Computed values

| Compound | Symmetry | System | experiment | Functional | Remark | Result |
|---|---|---|---|---|---|---|
| C6H9InF3NO | P21/c | - | - | LDA | doubtful: it includes the strain energy of another functional's geometry | formation energy -0.7 eV/atom |
| Cd1 Ge2 O4 Zn1 | Cmmm | - | - | r2SCAN | - | density 6.547 g/cm³; mean distance to the nearest neighbour 2.250 Å; lattice constant a 6.544 Å; lattice constant b 9.208 Å; lattice constant c 3.258 Å; mean distance from the Ge site to its 6 nearest neighbours 2.310 Å |
| Hf1 K1 O6 Ti1 Y1 | F-43m | external pressure of 2 GPa | - | MS1 | - | hole mass (harmonic mean over directions) 1.205 m_e |
| Co1 Fe1 Y1 | Imma | - | - | PBEsol+DMFT | - | largest lasting moment of a d shell in the paramagnet 1.734 μB; largest instantaneous moment of a d shell 2.325 μB; mass enhancement of the quasiparticles 3.134 |
| Mo1 S2 Se2 Ta1 | R3m | - | - | vdW-DF-cx | - | computed band gap 0.0 eV |
| cubic Hf3N4 | I-43d | - | volume = 10.75 Å³/atom (diffraction) | r2SCAN | - | volume 11 Å³/atom |
| Co1 Nb4 Zr1 | P4/mmm | - | - | r2SCAN | - | density 8.307 g/cm³; mean distance to the nearest neighbour 2.791 Å; lattice constant a 3.265 Å; lattice constant c 9.781 Å; mean distance from the Nb site to its 13 nearest neighbours 2.972 Å |
| Cd2 Cu4 Ge1 S8 Si1 | Amm2 | - | - | SevenNet-l3i5 (machine-learned potential) | - | bulk modulus 67 GPa |